Q: What does vdW-DF-cx give for an atomically thin sheet of hexagonal STeW (space group P6₃mc) (layer count 5) (remark: doubtful)?
A: The work function is 3.29 eV.

Q: What does RPBE give for a (0001) film of Zn (about 7 Å thick, with Hg for the outermost Zn)?
A: The work function is 3.72 eV.

Q: What does DFT (PBEsol) give for the (112̄0) surface plane of rhombohedral PbSnSe₂ (lead tin selenide) (space group R3̄m) (film 4.3 angstroms in thickness)?
A: The surface energy is 0.25 J/m².

Task: estimate the DFT (PBEsol) result for the trigonal CdHgSeTe(112̄0) surface (space group P3m1) (film 6.7 angstroms in thickness).
Answer: ionization potential 5.49 eV

Task: estimate the DFT (PBEsol) result for a neutral vacant zirconium site (Va_Zr) in t-zirconia (supercell of 24 atoms).
Answer: largest spin moment on one atom 0.628 μB

Measurements on undoped MgSiO3 (enstatite, Pbca) find a band gap of 8.8 eV (300 K, normal-incidence specular reflectance).
Q: What does HSEsol give for Cu substituting for Mg in MgSiO3 (space group C2/m) (1 in 6) (remark: doubtful)?
A: The computed widest gap near the Fermi level is 3.934 eV.

Task: estimate the r2SCAN meta-GGA result for a neutral vacant oxygen site (Va_O) in rhombohedral MgNiO₂ (magnesium nickel oxide) (space group R3̄m) (relative to the pure elements, supercell of 28 atoms).
Answer: defect formation energy 5.58 eV

Q: What does DFT (PBEsol) give for the hexagonal ordered NiSb₀.₅As₀.₅(112̄0) surface (space group P6̄m2) (film 11.3 angstroms in thickness)?
A: The work function is 4.79 eV.

Q: What does r2SCAN meta-GGA give for P substituting for C (next to 6 Mo) in NbMo3C2N2 (space group P3m1) (1 in 8)?
A: The density of states within about 0.4 eV of the Fermi level is 0.294 states/eV per atom.

Task: estimate the PET-OMat-S (machine-learned potential) result for monoclinic Co₃GeMo₃Si₂Sn (space group Pm).
Answer: bulk modulus 175 GPa

Task: estimate the PET-OMat-S+D3(BJ) (machine-learned potential) result for substitutional rhenium on the molybdenum site (Re_Mo) in trigonal MoSSe (space group P3̄m1) (at a (0001) biaxial strain of -3% (ordered structure's axes), site fraction 1/8).
Answer: substitution energy 1.12 eV

Task: estimate the DFT-LDA result for a sheet of ZrSnS2Se2 (space group Pm) (1 layer).
Answer: density of states within about 0.2 eV of the Fermi level 0.197 states/eV per atom

Task: estimate the DFT (PBEsol) result for an atomically thin sheet of monoclinic VSnS₄ (vanadium tin sulfide) (space group C2/m) (layer count 2).
Answer: density of states within about 0.2 eV of the Fermi level 0.402 states/eV per atom, spin polarisation near the Fermi level 64.65 % and largest spin moment on one atom 0.725 μB

Q: What does DFT (PBE) give for rhombohedral ordered Sc₀.₈In₀.₂N (space group R3̄m)?
A: The computed widest gap near the Fermi level is 0.484 eV and the computed gap between filled and empty levels is 0.484 eV.

Task: estimate the MACE-MPA-0 (machine-learned potential) result for trigonal Al₆AsP₂Sb₃ (space group P31m).
Answer: energy of formation -0.31 eV per atom

Task: estimate the r2SCAN meta-GGA result for the B2 RuTi(110) surface (film 8.6 angstroms in thickness).
Answer: surface energy 2.81 J/m²

Q: What does r2SCAN meta-GGA give for tetragonal Ti-Cd compound TiCd (space group P4/nmm)?
A: The computed band gap is 0.00 eV.

Task: estimate the DFT (PBEsol) result for SnSi (space group I-4m2).
Answer: density 5.794 g/cm³, mean distance to the nearest neighbour 2.770 Å, mean distance from Sn to its 6 nearest neighbours 2.830 Å and mean distance from Si to its 6 nearest neighbours 2.830 Å

Task: estimate the DFT (PBE) result for a neutral C interstitial in bcc Fe (space group Im-3m) (32-atom cell).
Answer: density of states within about 0.4 eV of the Fermi level 0.877 states/eV per atom, spin polarisation near the Fermi level 21.88 %, net spin moment of the cell 70.27 μB and largest spin moment on one atom 2.328 μB

Q: What does PET-OMat-S (machine-learned potential) give for In substituting for Zn in Mg2Cu3Zn (space group R-3m) (1 in 4)?
A: The substitution energy is 0.44 eV.

Q: What does RPBE give for the orthorhombic ordered Al₀.₅Ga₀.₅P(001) surface (space group Pmmn) (film 21.6 angstroms in thickness)?
A: The work function is 4.77 eV.

Task: estimate the DFT (PBE) result for the (001) surface plane of cubic tin disulfide (SnS₂) (space group Fd3̄m) (film 7.9 angstroms in thickness).
Answer: surface energy 0.29 J/m²

Task: estimate the DFT (PBEsol) result for a substitutional tungsten atom (W_Ta) in bcc tantalum (1 of 32 replaced).
Answer: substitution energy -0.17 eV

When bulk CsCl (CsCl type, Pm-3m) is measured, the band gap is 8.3 eV (mostly low-temperature values).
Q: What does HSE06 hybrid DFT give for the rock-salt cesium chloride(110) surface (space group Fm3̄m) (film 7.3 angstroms in thickness)?
A: The computed band gap is 5.10 eV.

Task: estimate the PET-MAD-S 1.6 (machine-learned potential) result for a sheet of SnSiS2TeSe (remark: doubtful: the cell and its end members may not have kept one structure).
Answer: energy of mixing from SnSiS2Se2 and SnSiS2Te2 as such sheets -3.010 meV/atom

Q: What does DFT (PBE) give for the (100) surface plane of orthorhombic WTiO₄ (tungsten titanium oxide) (space group Cmmm) (film 10.0 angstroms in thickness)?
A: The surface energy is 0.95 J/m².

Q: What does DFT (PBEsol) give for a (110)-oriented film of Ir-Al compound IrAl (thickness ≈ 11 Å, Pt substituted for the outermost Al)?
A: The mean distance to the nearest neighbour is 2.545 Å, the height between the outermost atoms is 8.933 Å and the distance from a replaced site to the nearest atom of the rest of the film is 2.616 Å.

Task: estimate the DFT (PBE) result for the hexagonal ordered Ta₀.₂₅Nb₀.₇₅N(112̄0) surface (space group P6̄m2) (film 5.9 angstroms in thickness) (remark: doubtful: it includes the strain energy of another functional's geometry).
Answer: surface energy 2.65 J/m²

Experiment gives bulk LiGaS2 (Pna21) a band gap of 3.93 eV (300 K, optical absorption).
Task: estimate the HSE06@PBE result for the (100) surface of LiGaS2 (space group Pmn21) (13.3 Å film).
Answer: computed smallest direct gap 3.471 eV

Q: What does DFT (PBE) give for P substituting for Te in Na2Te (space group Pnma) (1 in 8)?
A: The net spin moment of the cell is 1 μB and the largest spin moment on one atom is 0.236 μB.

Q: What does PET-OMAD-S (machine-learned potential) give for tetragonal ordered Al₀.₆Ga₀.₄P (space group I4̄m2)?
A: The volume is 20.3 Å³ per atom.

Q: What does DFT (PBE) give for a neutral vacant cadmium site (Va_Cd) in spinel cadmium aluminate (space group Fd3̄m) (supercell of 28 atoms)?
A: The net spin moment of the cell is 2 μB and the largest spin moment on one atom is 0.377 μB.